- MoCrO5S (Pm), -1.5% biaxial strain in the (001) plane: PBE+D3(BJ) (remark: without LO-TO splitting) top zone-centre optical mode 1008 cm⁻¹
- tetragonal In2AsP (P-4m2), ε_biax = +2.4% in the (001) plane, all other strains zero: PBEsol frequency of the lowest Γ-point optical mode (negative values denote imaginary frequencies) 60.38 cm⁻¹
- WSeTe, 2D sheet, uniaxial strain of +2.25% parallel to the shortest primitive vector, no Poisson relaxation: CHGNet 0.3.0 (machine-learned potential) E_strain 3.384 meV atom⁻¹, uniaxial stress (tension positive) 1.328 N/m
- Bi2Se2Te, 2D sheet, in-plane strain: +1.6%, biaxial: HSE06@PBE theoretical minimum direct energy gap 1.934 eV
- cubic K2AuBiI6 (Fm-3m): HSE06 theoretical bandgap energy 0.21 eV
- tetragonal NiFe (P4mm), ε_biax = -1.5% in the (001) plane, all other strains zero: PBE theoretical bandgap energy 0.00 eV
- SnSi7C4Ge4 (P3m1): GFN1-xTB (tight binding) N(E) within ~0.4 eV of E_F 0.171 states/eV per atom
- rhombohedral LuGaAl2O6 (R3): PBEsol theoretical bandgap energy 3.54 eV
- trigonal La5YO9 (P3m1): MACE-MPA-0+D3(BJ) (machine-learned potential) elastic stiffness c44 63.97 GPa, ν_VRH 0.366, polycrystalline longitudinal sound velocity 4.962 km s⁻¹, polycrystalline shear wave velocity 2.279 km s⁻¹, Debye temperature derived from elastic moduli 305.4 K
- CdHg2Zn2Te5 (Imm2), +2.25% uniaxial strain along [100]: PBE E_strain 2.186 meV atom⁻¹, tension-positive uniaxial stress 0.935 GPa
- AuCu3-type ThSn3 (Pm-3m): PBEsol bulk modulus B 78 GPa
- orthorhombic Mo2C (Pbcn), +2% (001) biaxial strain: PBE unit-cell edge length a 4.834 Å, length of lattice vector b 6.183 Å, length of lattice vector c 5.136 Å, D_calc 8.824 g/cm³, average nearest-neighbor distance 2.092 Å, shortest Mo–neighbor distance in the first coordination shell 2.092 Å; vs expt.: Mo2C (Pbcn): a = 4.737, b = 6.032, c = 5.202 Å (powder XRD, on the paper's own axes); unstrained Mo2C (orthorhombic, Pbcn): density 9.18 g/cm³ (298 K)
- orthorhombic AuO2 (Cmcm), +1.5% (001) biaxial strain: PBE+D3(BJ) theoretical bandgap energy 0.00 eV
- tetragonal TaSbO5 (I4mm): r²SCAN+rVV10 (remark: doubtful) hole conductivity effective mass (directional harmonic mean) 1.429 m_e
- monoclinic Cd6Se5Te (Cm), +0.8% (100) biaxial strain: LDA (remark: doubtful: the gap is so narrow that the bands may be inverted) hole conductivity effective mass (directional harmonic mean) 0.119 m_e
- rhombohedral Al2PAs (R3m): PBEsol bulk modulus B 79 GPa